Q: What does PBEsol give for GaBP2 in P-4m2 (remark: doubtful: the gap is so narrow that the bands may be inverted)?
A: The average electron effective mass is 0.25 mₑ.

Task: estimate the PBEsol result for BiGaSc2O6 in Cm.
Answer: calculated lowest direct bandgap 2.392 eV

Task: estimate the PET-OMat-S (machine-learned potential) result for Sc2AlP3 in Immm.
Answer: K_0 93 GPa

Q: What does GLLB-SC give for GeSi9 in I-4 (fixed SnSi9 cell) (remark: doubtful)?
A: The average electron effective mass is 0.28 mₑ.

Q: What does r2SCAN give for wurtzite InSb?
A: The unit-cell edge length a is 4.624 Å, the c is 7.611 Å, the density is 5.574 g cm⁻³, the mean nearest-neighbour (NN) spacing is 2.837 Å, the smallest first-neighbour distance of indium is 2.837 Å and the d_max from In to its first coordination shell is 2.847 Å.
Experimentally, InSb (F-43m) has a density of 5.775 g/cm³ (298 K). Experimentally, InSb (P63mc) has a = 4.571, c = 7.522 Å (nanostructure, X-ray diffraction).

Task: estimate the PBE result for CdCoO3 in R-3.
Answer: formation energy -0.95 eV atom⁻¹

Q: What does PBE give for Sn3Ti5 in P63/mcm?
A: The unit-cell edge length a is 8.077 Å, the c is 5.445 Å, the density is 6.427 g cm⁻³, the mean nearest-neighbour (NN) spacing is 2.755 Å, the smallest first-neighbour distance of tin is 2.765 Å and the d_max from Sn to its first coordination shell is 3.237 Å.
Measurements on it find a = 8.049 Å (Mn5Si3 type).

Q: What does SevenNet-0 (machine-learned potential) give for Ru6BSi2 in P-62m?
A: The elastic constant C44 is 56.82 GPa and the ν_H is 0.461.

Q: What does MACE-MPA-0 (machine-learned potential) give for Ag9InSnBi in Amm2 (-0.75% uniaxial strain along [100])?
A: The mean atomic volume is 20.0 Å3/atom.

Task: estimate the PBEsol result for SnInPt in F-43m.
Answer: average DOS within approximately ±0.2 eV of the Fermi level 0.314 states/eV per atom and average electron speed at the Fermi level 10.54 10⁵ m/s

Q: What does r2SCAN give for Sn2CdCuO6 in R3 (remark: doubtful: it includes the strain energy of another functional's geometry)?
A: The formation energy is -1.46 eV atom⁻¹.

Task: estimate the PET-OMAD-S (machine-learned potential) result for InAlSb2 in P-4m2 (uniaxially strained by +1.5% along [001]).
Answer: mean atomic volume 31.9 Å3/atom

Task: estimate the PET-OMat-S+D3(BJ) (machine-learned potential) result for zinc-blende ZnS in F-43m.
Answer: polycrystalline longitudinal sound velocity 5.385 km/s, aggregate shear-wave velocity V_S 2.822 km/s and Debye temperature Θ_D from the average sound velocity 349.3 K
In the lab, it shows a longitudinal speed of sound of 5.31 km/s (sphalerite, mean value for mineral), a transverse speed of sound of 2.78 km/s (from the shear modulus and density) and a Debye temperature of 315 K (cubic, 300 K).

Q: What does r2SCAN give for ScSi2NbO8 in I-4m2?
A: The mean atomic volume is 10.4 Å3/atom.

Q: What does PBE give for magnesite (MgCO3) (+2% equibiaxial strain in (0001))?
A: The elastic strain energy is 5.838 meV per atom and the mean in-plane stress σ_∥ (positive = tensile) is 5.086 GPa.

Q: What does BLYP give for Ni7PdGe4Si4 in Pm (uniaxially strained by +1.6% along [001])?
A: The average DOS within approximately ±0.4 eV of the Fermi level is 0.317 states/eV per atom.

Q: What does PBEsol give for Sr2NiMoO6 in Fm-3m (+1.5% shear strain between [001] and [110])?
A: The τ_shear is 1.168 GPa.

Q: What does LDA give for MAX-phase GaMo2C?
A: The average DOS within approximately ±0.2 eV of the Fermi level is 0.562 states/eV per atom.

Task: estimate the MACE-MPA-0 (machine-learned potential) result for A15 Cr3Ge.
Answer: mean atomic volume 12.1 Å3/atom

Task: estimate the PET-OMAD-S (machine-learned potential) result for a freestanding sheet of Hf2Te3Se.
Answer: formation energy -0.93 eV atom⁻¹

Q: What does RPBE give for a freestanding sheet of SbNbSe4 (+3% in-plane biaxial strain)?
A: The work function Φ is 5.35 eV.

Task: estimate the PBEsol result for AlGa5As6 in Pmm2.
Answer: unit-cell edge length a 4.008 Å, length of lattice vector b 12.02 Å, c 5.665 Å, density 5.019 g cm⁻³ and mean nearest-neighbour (NN) spacing 2.452 Å

Q: What does r2SCAN give for SnSiGe2 in Cm (+2% biaxial strain in the (001) plane)?
A: The mean atomic volume is 25.4 Å3/atom.

Q: What does rVV10 give for Ge2VBiS5 in P3m1 (at 6 GPa)?
A: The max. atomic spin moment m_s is 1.754 Bohr magnetons.

Task: estimate the LDA (VWN) result for Nb2TiHf2N5 in Immm (+1.5% equibiaxial strain in (010)).
Answer: average DOS within approximately ±0.2 eV of the Fermi level 0.437 states/eV per atom

Task: estimate the PBE result for RuCo2NiSi8 in Cmmm.
Answer: average DOS within approximately ±0.4 eV of the Fermi level 0.335 states/eV per atom

Task: estimate the SevenNet-l3i5 (machine-learned potential) result for Ni2MnO4 in Fd-3m (remark: not the ground state).
Answer: minimum optical phonon frequency ω_min at the Γ point (imaginary modes negative) 130.4 1/cm

Task: estimate the PBE+D3(BJ) result for Sn5MgO6 in P4mm ((001) plane strained biaxially by +2.4%, remaining dimensions unchanged) (remark: doubtful).
Answer: elastic strain energy 10.06 meV per atom

Task: estimate the PBEsol result for Ga2InBiO6 in P-3m1.
Answer: hole effective mass m_h* harmonically averaged over directions 1.998 mₑ

Q: What does TASK give for MoSSe in P63mc (uniaxially strained by +0.8% along [1-100]) (remark: doubtful)?
A: The average electron effective mass is 0.59 mₑ.

Q: What does PBEsol give for YKSi2O6 in P4/mmm (at 4 GPa)?
A: The polycrystalline shear modulus in the Voigt-Reuss-Hill approximation is 167.4 GPa, the Hill Young's modulus E_H is 410.0 GPa, the elastic constant C11 is 386.1 GPa, the elastic constant C12 is 163.1 GPa and the elastic constant C13 is 179.6 GPa.

Q: What does PBE give for CaCl2 in P42/mnm?
A: The mean atomic volume is 29.5 Å3/atom.
As measured, CaCl2 (Pnnm) has a volume of 28.09 Å³/atom (diffraction).